Computed values

DFT-PBEsol predicts that Ag<sub>Cd</sub> in CdAl<sub>2</sub>SO<sub>3</sub> [R-3m] (on 1 of 4 sublattice sites) (remark: doubtful: the moment doesn't fit the electron count, so bands are partly filled on this k-mesh) has a total spin magnetic moment of the cell of 0.693 μ_B and a maximum spin magnetic moment on a single atom of 0.152 μ_B.
DFT-PBE gives O<sub>i</sub><sup>0</sup> in elemental selenium (Se) [P3<sub>1</sub>21] ((0001)-oriented, in-plane biaxial strain of -0.8%, supercell size 27 atoms) a largest host-atom relaxation distance of 0.482 Å.
DFT-PBE gives TiGeSi<sub>2</sub>N<sub>4</sub>O<sub>2</sub> [P1] a B<sub>0</sub> of 101 GPa.
HSEsol predicts that an atomically thin sheet of MnFeP<sub>2</sub>Te<sub>6</sub> [R3] (1 layer thick) has a maximum spin magnetic moment on a single atom of 4.130 μ_B.
DFT-PBE gives the (010) facet of TiWAl<sub>4</sub> [Amm2] (5.8 Å slab) a ⟨d<sub>NN</sub>⟩ of 2.702 Å, a separation of the film's two opposite outermost atomic planes of 4.155 Å and a minimum distance between any two atoms of 2.583 Å.
DFT-PBEsol gives Hf<sub>2</sub>Zr<sub>3</sub>Pb [P-6m2] a unit-cell edge length a of 3.231 Å and a cell length c of 15.05 Å.
DFT-PBE gives a (10-11) thin film of elemental antimony (Sb) (~11 Å thick, outermost Sb replaced by Bi) (remark: doubtful: a label or description may not fit the structure that was computed) a substituent–host NN distance in the slab of 3.024 Å.
DFT-r2SCAN gives a (110) thin film of GaAlN<sub>2</sub> (roughly 8 Å in thickness, a {100} face of the cubic parent, outermost aluminum substituted with yttrium) (remark: doubtful) a work function of 1.90 eV.
B3LYP predicts that In<sub>2</sub>Al<sub>5</sub>Ga<sub>3</sub>Sb<sub>10</sub> [Pm] has a calculated E<sub>gap</sub> of 1.30 eV.
HSE06@PBE gives C substituting for N (site 2 of 2) in beta-Si3N4 [P63/m] (1 in 16) a calculated largest eigenvalue gap in the neighborhood of the Fermi level of 2.427 eV, a calculated HOMO-LUMO gap of 1.716 eV, a total spin magnetic moment of the cell of 1 μ_B and a maximum spin magnetic moment on a single atom of 0.228 μ_B. In the lab, undoped Si3N4 (amorphous) shows a band gap of 5.0 eV (approximate value).
DFT-HSE06 predicts that N<sub>C</sub> (next to 2 Mn and 4 Nb) in NbMnC [Pnc2] (on 1 of 8 sublattice sites) has a total spin magnetic moment of the cell of 21.46 μ_B and a maximum spin magnetic moment on a single atom of 3.118 μ_B.
PBE+D3(BJ) gives Pt<sub>2</sub>STe [R3m] a density of states N(E) averaged over approximately E<sub>F</sub> ± 0.2 eV of 0.530 states/eV per atom and an average v<sub>F</sub> of 6.529 10⁵ m/s.
DFT-HSE06 gives the (100) facet of Mg<sub>6</sub>SiGe<sub>2</sub> [Immm] (4.5 Å slab) a conduction band minimum below the vacuum level of 3.10 eV.
PET-MAD-S 1.6 (machine-learned potential) gives In<sub>5</sub>P<sub>3</sub>As<sub>2</sub> [R3m] a Voigt–Reuss–Hill shear modulus of 27.33 GPa, a Young's modulus (Voigt–Reuss–Hill average) of 71.36 GPa, a second-order elastic constant C<sub>11</sub> of 103.8 GPa, a second-order elastic constant C<sub>12</sub> of 42.87 GPa, a second-order elastic constant C<sub>13</sub> of 36.07 GPa and a second-order elastic constant C<sub>33</sub> of 112.6 GPa.
DFT-PBE predicts that Cl<sub>O</sub> (site 3 of 6) in Pb<sub>3</sub>ZrTi<sub>2</sub>O<sub>9</sub> [Pmm2] (on 1 of 18 sublattice sites) (remark: doubtful: the moment doesn't fit the electron count, so bands are partly filled on this k-mesh) has a total spin magnetic moment of the cell of 0.611 μ_B and a maximum spin magnetic moment on a single atom of 0.129 μ_B.
revPBE+D3(BJ) predicts that the (100) surface of β-Ga2O3 [C2/m] (17.9 Å film) has a conduction band minimum below the vacuum level of 4.54 eV. Experimentally, the (100) surface of Ga2O3 (C2/m) has an electron affinity of 4 eV (single crystal, (100) face, photoemission spectroscopy).
PBE+D3(BJ) gives an atomically thin sheet of In<sub>2</sub>SeS [P6<sub>3</sub>mc] (2L) (remark: doubtful) an ionization potential (IP) of 5.71 eV.
DFT-PBEsol gives PdNiGe [P4/nmm] a cell volume per atom of 13.3 Å³ per atom.
DFT-PBE gives the (100) facet of Pd<sub>2</sub>GeSi [Pmn2<sub>1</sub>] (3.5 Å slab) a surface energy σ of 1.01 J/m^2.
DFT-PBE predicts that GaAlSbAs [Pm] has a longitudinal sound speed in the polycrystalline material of 4.607 km s⁻¹, a S-wave velocity of the polycrystalline material of 2.669 km s⁻¹ and a Debye temperature derived from elastic moduli of 295.0 K.
HSE06@PBE gives scheelite-type CaZnF<sub>4</sub> a calculated E<sub>gap</sub> of 7.46 eV.
DFT-PBE predicts that the (010) facet of W<sub>3</sub>MoSi<sub>8</sub> [Cmmm] (3.9 Å slab) has a work function of 4.49 eV.
DFT-PBE predicts that the (100) surface of MoPt [Pmma] (9.0 Å film) has a density of states N(E) averaged over approximately E<sub>F</sub> ± 0.2 eV of 0.949 states/eV per atom.
DFT-r2SCAN predicts that the (11-20) facet of WZ indium monophosphide (4.2 Å slab) has an ionization potential (IP) of 5.79 eV. Measurements on InP (F-43m) find an ionisation energy of 5.7 eV (photoemission threshold).